DFT results

[rSCAN] rock-salt TlBr: atomic volume = 37.0 Å³ per atom; vs experimental value: TlBr (Pm-3m): volume 31.52 Å³/atom (diffraction)
[PBEsol] GaAlNP (P3m1), +1% biaxial strain in the (0001) plane: atomic volume = 15.2 Å³ per atom
[r2SCAN+D3(BJ)] LuOBiS2 (P4/nmm): atomic volume = 20.7 Å³ per atom
[PW91] S (P3_121) (remark: doubtful: it relaxed to a cell whose proportions differ from the given one's by over 8%): atomic volume = 28.0 Å³ per atom; vs experimental value: S (Fddd): volume 25.32 Å³/atom (diffraction)
[r2SCAN] SrTiO2 (R3m): atomic volume = 16.5 Å³ per atom
[SevenNet-0 (machine-learned potential)] NbTi2VS8 (P2/m): atomic volume = 19.2 Å³ per atom
[LDA] FeCo2Ni (P4/mmm): atomic volume = 10.1 Å³ per atom
[CHGNet 0.3.0 (machine-learned potential)] CoNiO2 (P2/m), -3% biaxial strain in the (010) plane: atomic volume = 9.4 Å³ per atom
[PBEsol] Ni2CuInBi (P3m1): atomic volume = 16.6 Å³ per atom
[PET-OMAD-S+D3(BJ) (machine-learned potential)] CdZnSe2 (P3m1): atomic volume = 24.4 Å³ per atom
[MACE-MPA-0 (machine-learned potential)] InAl3N4 (P3m1): atomic volume = 11.9 Å³ per atom
[PET-OMAD-S (machine-learned potential)] HfTiGe2 (Pmma): atomic volume = 17.0 Å³ per atom
[PBE] YSc2InN4 (I4/mmm), -3% uniaxial strain along [110]: atomic volume = 12.6 Å³ per atom
[PW91] TlAlPAs (Pmm2): atomic volume = 25.8 Å³ per atom
[r2SCAN] HfMoCN (P3m1): atomic volume = 11.2 Å³ per atom
[LDA] Ru2PtAg (P3m1), at 8 GPa: atomic volume = 13.9 Å³ per atom